Computed values

- PdNi3GeSi (Pmma, No. 51), at 3 GPa: revPBE DOS within ~0.4 eV of EF 0.576 states/eV per atom
- TaNb3O8 (P2/m, No. 10): PBE DOS within ~0.4 eV of EF 0.437 states/eV per atom
- CuMnSb (I-4m2), +2% biaxial strain in the (100) plane: r²SCAN (remark: doubtful: the average over energy may be far from the value at the Fermi level itself, and can even change the other way) DOS within ~0.4 eV of EF 0.177 states/eV per atom
- MoW2Se9 (Cmmm, No. 65): PBE+rVV10L DOS within ~0.4 eV of EF 0.782 states/eV per atom
- Bi2Se (P-3m1, No. 164), +3% biaxial strain in the (10-10) plane: PW91 (remark: doubtful) DOS within ~0.4 eV of EF 0.457 states/eV per atom
- SnSiSe4 (P-3m1, No. 164): LDA (remark: doubtful) DOS within ~0.4 eV of EF 0.333 states/eV per atom
- As2Pb2O7 (Fd-3m): r²SCAN (remark: doubtful) DOS within ~0.4 eV of EF 0.302 states/eV per atom
- TaNb5N6 (Imm2, No. 44), -3% uniaxial strain along [001]: r²SCAN DOS within ~0.4 eV of EF 0.095 states/eV per atom, E_strained − E_unstrained 17.27 meV/atom, uniaxial stress (tension positive) -16.89 GPa
- ZrTi6PtSi8 (Pm, No. 6), +1.5% uniaxial strain along [001]: optB88-vdW DOS within ~0.4 eV of EF 0.523 states/eV per atom
- WTi3O8 (P2/m, No. 10), +1.5% shear strain between [010] and [001]: PBEsol (remark: doubtful) DOS within ~0.4 eV of EF 0.401 states/eV per atom
- MgLi2P (Pnma, No. 62): PBEsol DOS within ~0.4 eV of EF 0.297 states/eV per atom, maximum phonon frequency at Γ (simulation cell) 429.8 1/cm
- Ru3Cu2NiAl6 (Cmmm, No. 65), -3.6% uniaxial strain along [010]: PBEsol DOS within ~0.4 eV of EF 0.323 states/eV per atom, E_strained − E_unstrained 15.81 meV/atom, uniaxial stress (tension positive) -10.76 GPa
- orthorhombic PdSi: r²SCAN+rVV10 DOS within ~0.4 eV of EF 0.267 states/eV per atom
- Pt3Ni4Ge3Si (P3m1, No. 156), +0.8% biaxial strain in the (0001) plane: r²SCAN DOS within ~0.4 eV of EF 0.418 states/eV per atom
- ZrTiCu2 (P4mm, No. 99): PBEsol (remark: doubtful) DOS within ~0.4 eV of EF 1.119 states/eV per atom
- Nb5Si3 (I4/mcm, No. 140): optB88-vdW DOS within ~0.4 eV of EF 0.426 states/eV per atom
- Fe5Pt3Ni4 (Pm, No. 6), -1.2% biaxial strain in the (001) plane: PBEsol DOS within ~0.4 eV of EF 1.002 states/eV per atom, near-EF spin polarization -30.00 %, maximum spin magnetic moment on a single atom 2.783 μB, E_strained − E_unstrained 4.363 meV/atom, half-trace of the in-plane stress tensor (compression negative) -4.907 GPa
- Tl4AgScH8 (Cmmm, No. 65): PBEsol DOS within ~0.4 eV of EF 0.282 states/eV per atom
- Nb5C6 (P63/mcm, No. 193), +1.8% shear strain between [11-20] and [0001]: PBEsol DOS within ~0.4 eV of EF 0.342 states/eV per atom, E_strained − E_unstrained 1.780 meV/atom, shearing stress 2.712 GPa
- As (C2/m, No. 12): LDA DOS within ~0.4 eV of EF 0.369 states/eV per atom
- Nb2WMoS8 (Pmm2, No. 25): r²SCAN+rVV10 DOS within ~0.4 eV of EF 0.354 states/eV per atom
- NbWTi2O8 (Pm, No. 6), -0.5% biaxial strain in the (001) plane: LDA DOS within ~0.4 eV of EF 0.407 states/eV per atom, E_strained − E_unstrained 0.444 meV/atom, half-trace of the in-plane stress tensor (compression negative) -1.385 GPa
- Nb2W2Se5Te3 (P3m1, No. 156): LDA DOS within ~0.4 eV of EF 0.431 states/eV per atom
- spinel Co3S4: PBE DOS within ~0.4 eV of EF 0.610 states/eV per atom
- delta-MoN (P63mc, No. 186), +1% biaxial strain in the (0001) plane: PBE DOS within ~0.4 eV of EF 0.404 states/eV per atom, E_strained − E_unstrained 3.565 meV/atom, half-trace of the in-plane stress tensor (compression negative) 5.427 GPa
- HfZrN2 (C2/m, No. 12): r²SCAN DOS within ~0.4 eV of EF 0.301 states/eV per atom
- Ba2CoS2Br2 (I4/mmm, No. 139), spins ferromagnetic: WC DOS within ~0.4 eV of EF 0.599 states/eV per atom, near-EF spin polarization -80.92 %, maximum spin magnetic moment on a single atom 1.861 μB
- TaVO4 (Pmn21, No. 31), on the lattice of TaNbO4: PBEsol DOS within ~0.4 eV of EF 0.358 states/eV per atom, near-EF spin polarization 65.37 %
- HfTi3Si8 (Imm2, No. 44), +3% shear strain between [001] and [010]: PBE DOS within ~0.4 eV of EF 0.293 states/eV per atom, E_strained − E_unstrained 4.939 meV/atom, shearing stress 3.495 GPa
- Mo2SiGe3 (Pm, No. 6): r²SCAN DOS within ~0.4 eV of EF 0.114 states/eV per atom
- Pt3Fe (P4/mmm, No. 123): PBE DOS within ~0.4 eV of EF 0.979 states/eV per atom, maximum spin magnetic moment on a single atom 3.291 μB; vs measured: Pt3Fe (Pm-3m): ordered moment = 3.3 μB (for Fe, neutron diffraction)
- Mn3FeNi12 (P4/mmm, No. 123), +4.5% biaxial strain in the (001) plane: RPBE DOS within ~0.4 eV of EF 0.900 states/eV per atom, near-EF spin polarization -9.52 %, maximum spin magnetic moment on a single atom 3.272 μB